Benchmark for C10H16Ag2I4N4 (P-1)

Volume: calculated: r2SCAN+rVV10 13.2 Å³/atom | experiment: 13.15 Å³/atom (293 K, diffraction)